DFT results

Within HSE06 hybrid DFT, cubic AlH6K2Li is found to have a computed direct gap E_g,dir of 4.042 eV.
Measurements on MgSnN2 (alloy, Fm-3m) find a band gap of 2.3 eV. tetragonal magnesium tin nitride (MgSnN2) [No. 122] was studied in r²SCANh, where its computed direct gap E_g,dir equals 2.170 eV.
trigonal zinc mercury selenide ZnHgSe2 [No. 156] (keeping the CdHgSe2 lattice) was studied in MN12-SX, where its computed direct gap E_g,dir equals 0.359 eV.
Within HSE06 hybrid DFT, orthorhombic O4SbSc [No. 65] (under biaxial strain of -3% in the (010) plane, other dimensions fixed) is found to have a computed direct gap E_g,dir of 4.096 eV.
Within DFT-LDA, monoclinic arsenic sulfoiodide (AsSI) [No. 12] is found to have a computed direct gap E_g,dir of 1.344 eV.
When MgO (magnesia, Fm-3m) is measured, the band gap is 7.8 eV. trigonal magnesium oxide (MgO) [No. 156] was studied in revPBE0, where its computed direct gap E_g,dir equals 6.035 eV.
Within TASK, Lu2C3N6 [R32] (+2.25% biaxial strain in the (10-10) plane, other dimensions held) is found to have a computed direct gap E_g,dir of 5.038 eV.
Within DD-RSH-CAM, monoclinic Al5As2P3 [No. 5] (keeping the Ga5P3As2 lattice) is found to have a computed direct gap E_g,dir of 2.700 eV.
Within DFT (PBEsol), rhombohedral magnesium hafnium selenide MgHfSe3 [No. 148] is found to have a computed direct gap E_g,dir of 1.687 eV.
Within AK13, Rb2SrMgSb2 [P-4m2] is found to have a computed direct gap E_g,dir of 2.604 eV.
C3FN [P21/m] was studied in RS-DDH, where its computed direct gap E_g,dir equals 8.313 eV.
GaTeH [P-1] was studied in HSE06 hybrid DFT, where its computed direct gap E_g,dir equals 1.873 eV.